Computed values

compound & space group & system & experiment & method & remark & result \\
\hline
PbGeCSe & #156 & - & - & PET-OMAD-S (machine-learned potential) & doubtful: it includes the strain energy of another functional's geometry & E_f 0.38 eV/atom \\
Y₂Al₃BN₆ & #8 & - & - & PBE0 & - & calculated Eg (direct) 4.168 eV \\
ZrGeSi₂O₈ & #12 & under 6 GPa & - & AM05 & - & calculated electronic band gap 3.00 eV \\
GaNbC2 & P63mc & - & - & DFT-r2SCAN & - & E_f 0.19 eV/atom \\
Ag₅PS₄Cl₂ & #38 & - & - & DFT-PBEsol & - & lowest Γ-point phonon frequency excluding acoustic modes (imaginary reported as negative) 22.21 cm⁻¹; average electronic part of the relative permittivity 7.025; directionally averaged long-wavelength refractive index 2.650 \\
θ-Al₂O₃ & #12 & +3.38% shear deformation between [001] and [010] & - & rigid-ion Morse (force field) & - & total energy per atom referenced to zero strain 2.192 meV atom⁻¹; stress in shear 2.320 GPa \\
moganite (SiO₂) & #15 & - & volume = 12.67 Å³/atom (298 K, diffraction) & DFT-PBEsol & - & mean atomic volume 13.0 Å^3/atom \\
MnFe₆Pt₂Co & #99 & - & - & DFT-PBEsol & - & calculated electronic band gap 0.00 eV \\
BaSrHf2O6 & I-42m & +1% biaxial strain in the (110) plane & - & PBEsol0 & - & calculated electronic band gap 5.93 eV \\
K2ClBr & C2/m & +2.25% shear strain between [100] and [010] & - & DFT-PBEsol & - & mean nearest-neighbor separation 3.146 angstrom; d_min(K–first shell) 3.107 angstrom; longest K bond length in the first coordination shell 3.290 angstrom \\
CsAuBr₂Cl & #8 & under 1.5 GPa & - & SevenNet-l3i5 (machine-learned potential) & doubtful & mean atomic volume 32.1 Å^3/atom \\
YSc₂Cr₉ & #166 & - & - & DFT-PBE & - & E_f 0.20 eV/atom \\
Ta₈CN₇ & #6 & +1.5% [100] uniaxial strain & - & DFT-r2SCAN & - & longest N bond length in the first coordination shell 2.144 angstrom; average lateral strain -0.496 % \\
CaBiS₂F & #129 & - & - & PBE0@PBE & doubtful: the k-points may have missed a band edge, or a crossing of bands & calculated Eg (direct) 1.755 eV \\
CsKSe & #216 & - & - & GW (G₀W₀@PBE) & - & calculated electronic band gap 3.32 eV \\
MgCdZn₂O₄ & #25 & -2% biaxial strain parallel to (100) & - & DFT (LDA) & doubtful & static relative permittivity 9.1 \\